DFT results

[HSE06@PBE] Tl6SiGeF14 in Cmmm: computed minimum direct band gap = 4.665 eV
[hybrid DFT (HSE06)] WS2, sheet, +4.8% in-plane biaxial strain: computed minimum direct band gap = 1.803 eV
[PBE0@PBE] AlInN2 in P3m1: computed minimum direct band gap = 2.682 eV; vs expt.: Al0.5In0.5N (alloy, wurtzite, P63mc): optical gap = 2.56 eV (film, sputtered on sapphire, degenerate n-type 10^20-10^21 cm-3, Burstein-Moss shifted)
[DFT (r2SCAN)] Ga4As3Sb in Cm, lattice parameters set to Al4As3Sb values: computed minimum direct band gap = 0.409 eV; vs expt.: GaAs0.75Sb0.25 (alloy, F-43m): band gap = 1.08 eV (film, 300 K, photoemission)
[hybrid DFT (HSE06)] CdPbCs2Br6 in Pmm2: computed minimum direct band gap = 2.478 eV
[PBE+D3(BJ)] HfCl4 in P2/c, -1.5% (001) biaxial strain: computed minimum direct band gap = 3.977 eV
[HSE06@PBE] Sn4S7Se in P3m1, +1.2% (0001) biaxial strain: computed minimum direct band gap = 1.830 eV
[GW (G0W0@LDA)] Cu2O in Pn-3m, +2% uniaxial strain parallel to [110]: computed minimum direct band gap = 1.346 eV; vs expt.: unstrained Cu2O (cuprite, Pn-3m): band gap = 2.17 eV
[optB88-vdW] ZnGaInO4 in R3m: computed minimum direct band gap = 1.163 eV; vs expt.: ZnGaInO4 (R-3m): band gap = 3.5 eV (single crystal)
[hybrid DFT (HSE06)] HfZrPbSrO6 in I-4: computed minimum direct band gap = 4.573 eV
[hybrid DFT (HSE06)] ZnCdO2 in R-3m: computed minimum direct band gap = 1.567 eV
[HSE06@PBE] GaInO3 in R32, [0001]–[1-100] shear strain: +4.5%: computed minimum direct band gap = 3.098 eV; vs expt.: unstrained GaInO3 (β-Ga2O3 type, C2/m): band gap = 3.3 eV (approximate)
[DFT-PBEsol] cubic PbRbBr3, lattice parameters set to CsPbBr3 values: computed minimum direct band gap = 1.472 eV
[hybrid DFT (HSE06)] TiHfSi2O8 in I-4m2: computed minimum direct band gap = 4.273 eV
[r2SCAN0] HfGeTi2O8 in Pmm2, [010]–[001] shear strain: +2.25%: computed minimum direct band gap = 4.970 eV
[DFT-PBE] B7N2P3As2 in Imm2: computed minimum direct band gap = 0.267 eV
[DFT (r2SCAN)] PbSe in P6_3/mmc: computed minimum direct band gap = 1.479 eV; vs expt.: PbSe (rocksalt, Fm-3m): smallest direct gap = 0.29 eV (300 K, direct)
[HSE06@PBE] AlCl3 in C2/m, +2.4% (001) biaxial strain: computed minimum direct band gap = 6.586 eV
[GW (G0W0@PBE)] AgO4I in I-42m, +1% biaxial strain in the (001) plane: computed minimum direct band gap = 2.308 eV
[GW (G0W0@PBE)] hexagonal La2O2S, +1.5% (0001) biaxial strain: computed minimum direct band gap = 5.357 eV
[HSE03] quartz (SiO2) in P3_221, -1.5% (11-20) biaxial strain: computed minimum direct band gap = 7.780 eV; vs expt.: unstrained SiO2 (P42/mnm): optical gap = 8.75 eV (single crystal, 290 K, optical absorption threshold)
[HSE06@PBE] AlGa3P2As2 in Pm: computed minimum direct band gap = 1.904 eV
[r2SCAN+rVV10] Ta2O5 in Pmm2: computed minimum direct band gap = 3.130 eV; vs expt.: Ta2O5 (Amm2): band gap = 4.0 eV (powder, diffuse reflectance)
[GW (G0W0@PBE)] SnKP in P6_3mc, lattice parameters set to KSnAs values: computed minimum direct band gap = 0.758 eV